DFT results

CrIn$_2$O$_6$ (space group I-42m) by r2SCAN meta-GGA => K$_0$ 154 GPa
NbZr3Se5Te3 (space group P3m1) by HSE06+D3(BJ) => calculated VBM–CBM gap 0.00 eV
GeMgMn (space group P4/nmm) by PET-OMat-S (machine-learned potential) => E$_{form}$ -0.22 eV atom⁻¹
CoMn$_3$Ni$_{12}$ (space group P4/mmm) by r2SCAN meta-GGA => volume per atom 11.1 Å^3/atom
CoFeMnPt (space group Imm2) by PBEsol+SOC => DOS within ~0.4 eV of E$_F$ 1.338 states/eV per atom, maximum site-projected spin moment 2.512 Bohr magnetons, magnitude of the largest atomic orbital magnetic moment 0.072 Bohr magnetons
CSc$_2$SnZn (space group P4/mmm) by MACE-MPA-0 (machine-learned potential) (remark: without LO-TO splitting) => maximum zone-center phonon frequency (no LO-TO splitting) 485 cm-1
Au$_2$In$_3$Sc$_2$ (space group C2/m) by r2SCAN meta-GGA => density 8.988 g cm⁻³, average distance from each atom to its closest neighbor 2.854 Å, unit-cell parameter a 8.208 Å, length of lattice vector b 4.737 Å, length of lattice vector c 8.342 Å, β (conventional cell) 109.3 degrees
AsCdCs$_2$H (space group P2$_1$/m) by HSE06 hybrid DFT => optical absorption threshold at 10 per micron 2.352 eV, R(589 nm) 23.81 %, index of refraction n for 589 nm light 2.906, 589 nm extinction coefficient 0.016, index of refraction n for 193 nm light 1.691, 193 nm extinction coefficient 1.177
C$_9$H$_6$CrO$_3$ (space group P2$_1$/m), pressure: 1 GPa by HSE06+D3 => unit-cell parameter a 5.868 Å, length of lattice vector b 10.68 Å, length of lattice vector c 6.379 Å, density 1.803 g cm⁻³, average distance from each atom to its closest neighbor 1.143 Å, shortest C–neighbor distance in the first coordination shell 1.078 Å; vs observed: C9H6CrO3 (P21/m): a = 6.023, b = 10.94, c = 6.517 Å (single crystal, 100 K, single-crystal X-ray diffraction, on the paper's own axes)
PPtRu (space group F-43m) by GGA-PBEsol => stiffness matrix element C44 61.42 GPa, Poisson's ratio ν$_H$ in the Hill approximation 0.328, aggregate compressional wave velocity V$_P$ 5.575 km s⁻¹, transverse sound velocity v$_t$ of the polycrystalline aggregate 2.820 km s⁻¹, Debye temperature from elastic wave velocities 387.8 K
Mn$_2$WZn (space group P4/mmm) by r2SCAN meta-GGA (remark: doubtful) => G$_H$ 72.48 GPa, E$_{Hill}$ 180.0 GPa, stiffness matrix element C11 178.4 GPa, stiffness matrix element C12 90.83 GPa, stiffness matrix element C13 82.00 GPa, stiffness matrix element C33 178.3 GPa
Cr$_3$Re$_2$W$_6$ (space group C2/m) by HISS => DOS within ~0.4 eV of E$_F$ 0.474 states/eV per atom
AlBaFTe$_2$ (space group P4/mmm) by PET-MAD-S 1.6 (machine-learned potential) => K$_0$ 52 GPa
MnVSe3 (space group P21/m) by rVV10 => calculated VBM–CBM gap 0.00 eV
C10H15N3O8 (space group P1), at 2 GPa by HSE06+D3 (remark: doubtful) => directionally averaged hole effective mass (harmonic mean) 5.605 m₀
Ag$_2$CuIn$_9$ (space group C2/m) by GGA-PBEsol => calculated VBM–CBM gap 0.00 eV